Formula & Space group & Case & Method & Remark & Result & experiment \\
\hline
Ta2Mo & P4/nmm & - & PET-OMat-S (machine-learned potential) & without LO-TO splitting & highest optical phonon frequency at Γ 240 1/cm & - \\
tetragonal SnCuNiPd & #119 & - & revTPSS & - & mean density of states in a window of roughly ±0.2 eV centred on E$_F$ 0.425 states/eV per atom; ⟨v$_F$⟩ 6.538 10⁵ m/s & - \\
tetragonal bismuth oxytelluride (Bi$_2$O$_2$Te) & #139 & - & DFT (r2SCAN) & - & V/N 20.4 Å^3/atom & - \\
orthorhombic ordered InAs$_{0.25}$Sb$_{0.75}$ & #25 & -2% biaxial strain in the (001) plane & DFT (r2SCAN) & - & V/N 32.8 Å^3/atom & - \\
cubic GaCuZr$_6$ & #200 & - & DFT (PBEsol) & - & ν$_{VRH}$ 0.284; aggregate compressional wave velocity V$_P$ 5.072 km/s; aggregate shear-wave velocity V$_S$ 2.784 km/s; θ$_D$ from the mean sound velocity 342.6 K & - \\
Ta2O5 & Pmmn & - & rev-vdW-DF2 & - & V/N 13.7 Å^3/atom & Ta2O5 (Pmmm): volume = 12.73 Å³/atom (diffraction) \\
tetragonal ordered CuIn$_{0.5}$Ga$_{0.5}$Se$_2$ & #82 & - & TASK & - & computed band-gap energy 0.75 eV & - \\
tetragonal ordered Sc$_2$Hf$_{0.5}$Zr$_{0.5}$Co$_3$ & #139 & - & DFT (r2SCAN) & without LO-TO splitting & highest optical phonon frequency at Γ 292 1/cm & - \\
orthorhombic GaLiSeS & #24 & +0.75% biaxial strain in the (001) plane & hybrid DFT (HSE06) & - & computed E$_g$ (direct) 3.638 eV; strain energy E$_s$ 0.340 meV atom⁻¹; mean in-plane stress σ$_∥$ (positive = tensile) 0.339 GPa & - \\
orthorhombic Si$_2$CN$_4$ & #41 & - & hybrid DFT (HSE06) & - & V/N 13.2 Å^3/atom & - \\
monoclinic ReW$_2$S$_5$Te & #8 & - & LAK & - & mean density of states in a window of roughly ±0.4 eV centred on E$_F$ 0.297 states/eV per atom & - \\
orthorhombic Ga$_3$CuMg$_2$ & #25 & - & HSE12+SOC & - & computed band-gap energy 0.00 eV & - \\
rhombohedral ordered Sc$_{0.5}$Al$_{0.5}$N & #166 & +2% biaxial strain in the (0001) plane & DFT (PBEsol) & - & strain energy E$_s$ 12.88 meV atom⁻¹; mean in-plane stress σ$_∥$ (positive = tensile) 10.47 GPa & - \\
monoclinic ordered ZnS$_{0.25}$Se$_{0.25}$Te$_{0.5}$ & #8 & +1.5% uniaxial strain along [010] & PET-OMat-S (machine-learned potential) & - & frequency of the lowest Γ-point optical mode (negative values denote imaginary frequencies) 43.85 1/cm & - \\
cubic GaY$_3$N & #221 & - & DFT (r2SCAN) & - & E$_{form}$ -1.15 eV per atom & - \\
cubic magnesium iron hydride (Mg$_2$FeH$_6$) & #225 & at 10 GPa & DFT-LDA & - & electron effective mass 0.86 m0 & - \\